{"compound": "α-SnS", "space_group": "Pnma", "system": "-0.75% uniaxial strain along [010]", "method": "HSE", "volume [Å³ per atom]": 25.3, "expt.": "unstrained SnS (Pnma): volume = 24.54 Å³/atom (diffraction)"}
{"compound": "Cu2GeTe3", "space_group": "Imm2", "system": "-2.25% [001] uniaxial strain", "method": "GGA-PBEsol", "volume [Å³ per atom]": 26.0}
{"compound": "L12 Mn3Ge", "space_group": "Pm-3m", "system": "-1.2% [001] uniaxial strain", "method": "GGA-PBEsol", "volume [Å³ per atom]": 11.6}
{"compound": "MgCrCl6", "space_group": "R-3", "method": "HSE", "volume [Å³ per atom]": 21.7}
{"compound": "Pt2YSi2", "space_group": "I4/mmm", "method": "DFT-LDA", "volume [Å³ per atom]": 16.5}
{"compound": "rhombohedral NbKO3", "space_group": "R3m", "system": "+3% [11-20] uniaxial strain", "method": "GGA-PBEsol", "volume [Å³ per atom]": 13.1, "expt.": "unstrained NbKO3 (P4mm): volume = 12.98 Å³/atom (diffraction)"}
{"compound": "La2TaNb3Au4", "space_group": "C222", "method": "PET-OMat-S (machine-learned potential)", "volume [Å³ per atom]": 22.2}
{"compound": "Cd2SnO4", "space_group": "Pbam", "system": "+1.2% biaxial strain in the (100) plane", "method": "GGA-PBEsol", "volume [Å³ per atom]": 12.8, "expt.": "unstrained Cd2SnO4 (Pbam): volume = 12.51 Å³/atom (diffraction)"}
{"compound": "Ru2BaP2", "space_group": "Fmmm", "method": "HSE12+SOC", "volume [Å³ per atom]": 19.5}
{"compound": "Zr3Ru3Ir3Al2In", "space_group": "Imm2", "method": "GGA-PBEsol", "volume [Å³ per atom]": 15.7}
{"compound": "Pd3YP", "space_group": "I4mm", "method": "mBEEF", "volume [Å³ per atom]": 17.1}
{"compound": "ordered Hf0.5Zr0.5SSe", "space_group": "P2/m", "method": "rVV10", "volume [Å³ per atom]": 24.4}
{"compound": "CdLi2GeSe2Te2", "space_group": "Fmm2", "system": "under biaxial strain of -1% in the (010) plane", "method": "GGA-PBEsol", "volume [Å³ per atom]": 26.6}
{"compound": "Cd4BeS5", "space_group": "I-4", "system": "at 2 gigapascals", "method": "r²SCAN", "volume [Å³ per atom]": 22.0}
{"compound": "CuMn", "space_group": "P4/mmm", "method": "rMS-RPBEl", "volume [Å³ per atom]": 12.9}
{"compound": "chalcopyrite Ga2AsP", "space_group": "I-42d", "method": "GGA-PBEsol", "volume [Å³ per atom]": 21.3}